We ran r2SCAN on TaV2C2 (R-3m) and found that its resistivity times mean free path, ρλ (along c) is 9.867 10⁻¹⁶ Ω m².
We ran PBEsol on Zr2TiNb6 (Fmmm, No. 69) (under an applied pressure of 6 GPa) and found that its lowest optical phonon at the zone centre (negative if imaginary) is 98.78 cm⁻¹.
When Zr2CO (R-3m, No. 166) is calculated with PBEsol, the density of states within about 0.2 eV of the Fermi level is 0.296 states/eV per atom, the mean Fermi velocity is 6.889 10⁵ m/s, the shear modulus (Hill average) is 122.6 GPa, the Young's modulus (Hill average) is 309.3 GPa, the elastic constant C11 is 390.4 GPa and the elastic constant C12 is 133.8 GPa.
When Au4SnSb (C2/m, No. 12) is calculated with PBEsol (remark: without LO-TO splitting), the top optical phonon is 127 cm⁻¹.
When La3AuGa2 (P4/mmm, No. 123) (-1.5% equibiaxial strain in (001)) is calculated with LDA, the volume is 24.6 Å³ per atom.
When WPdNi2 (I-4m2) is calculated with EAM (force field), the elastic constant C11 is 116.0 GPa, the elastic constant C12 is 269.4 GPa, the elastic constant C13 is 167.0 GPa, the elastic constant C33 is 280.1 GPa and the elastic constant C44 is 64.64 GPa.
We ran PBEsol on Cs2YbCl4 (I4/mmm, No. 139) (-0.75% equibiaxial strain in (001)) (remark: doubtful) and found that its lattice constant a is 5.228 Å, its shortest distance from Cl to its first shell of neighbours is 2.614 Å and its longest distance from Cl to its first shell of neighbours is 2.672 Å.
We ran PET-MAD-S 1.6 (machine-learned potential) on Hg2Zn3S3Se2 (R3m, No. 160) and found that its bulk modulus is 60 GPa.
We ran TM on YSc2InN4 (Pmmm, No. 47) (remark: doubtful) and found that its hole mass (harmonic mean over directions) is 0.603 m_e.
We ran r2SCAN+SOC on TaIr2In (I4/mmm, No. 139) and found that its density of states within about 0.2 eV of the Fermi level is 0.203 states/eV per atom and its mean Fermi velocity is 3.849 10⁵ m/s.
When TaIr2Cu (I4/mmm, No. 139) is calculated with PBEsol (remark: without LO-TO splitting), the top optical phonon is 205 cm⁻¹.
We ran rVV10 on InGaSe2I2 (Cm) (+1.5% biaxial strain in the (010) plane) and found that its lowest optical phonon at the zone centre (negative if imaginary) is 27.07 cm⁻¹.
We ran PBEsol on LiHf2Ti (P4/mmm, No. 123) and found that its elastic constant C13 is 43.26 GPa, its elastic constant C33 is 56.53 GPa, its elastic constant C44 is 43.67 GPa, its Poisson's ratio (Hill average) is 0.238, its longitudinal speed of sound in a polycrystal is 3.462 km/s and its transverse speed of sound in a polycrystal is 2.031 km/s.
We ran PBEsol+DMFT on CaMnCl6 (C2, No. 5) and found that its largest lasting moment of a d shell in the paramagnet is 3.233 μB and its largest instantaneous moment of a d shell is 3.442 μB.
When Au2SbAsS4 (P1) is calculated with PBEsol, the lowest optical phonon at the zone centre (negative if imaginary) is 29.48 cm⁻¹.
When YAuSe2 (R-3m) (on the lattice of YAuS2) is calculated with GW (G0W0 from HSE06), the calculated band gap is 2.53 eV.
We ran LDA on rhombohedral boron nitride (under an applied pressure of 1.5 GPa) (remark: without LO-TO splitting) and found that its top optical phonon is 1424 cm⁻¹. As measured, BN (rhombohedral, ABC stacking, R3m) at ambient pressure has a highest zone-centre phonon of 1366 cm⁻¹ (powder, Raman spectroscopy).
When L12 Au3Cu (under +2.4% shear between [110] and [001]) is calculated with PBEsol, the lowest optical phonon at the zone centre (negative if imaginary) is 82.91 cm⁻¹.
When RuNi2Cu (P-6m2, No. 187) is calculated with MACE-MPA-0 (machine-learned potential), the bulk modulus is 185 GPa.
We ran HSE12s on Kr (krypton) (P6_3/mmc, No. 194) (under an applied pressure of 3 GPa) and found that its calculated smallest direct gap is 9.101 eV. In experiments on Kr (Fm-3m) at ambient pressure, the band gap is 11.59 eV.
We ran PET-OMAD-S (machine-learned potential) on WMo2Cr (P4/mmm, No. 123) (remark: without LO-TO splitting) and found that its top optical phonon is 267 cm⁻¹.
When PdNiSn4 (P4/mmm) (at 2 GPa) is calculated with PET-OMat-S (machine-learned potential) (remark: without LO-TO splitting), the top optical phonon is 165 cm⁻¹.
We ran LDA on MgSnPAs (I2_12_12_1, No. 24) and found that its mean electron mass is 0.09 electron masses.
We ran MACE-MPA-0 (machine-learned potential) on CoLi7 (I4/mmm, No. 139) and found that its elastic constant C44 is 16.64 GPa, its Poisson's ratio (Hill average) is 0.335, its longitudinal speed of sound in a polycrystal is 4.910 km/s, its transverse speed of sound in a polycrystal is 2.447 km/s and its elastic Debye temperature is 317.8 K.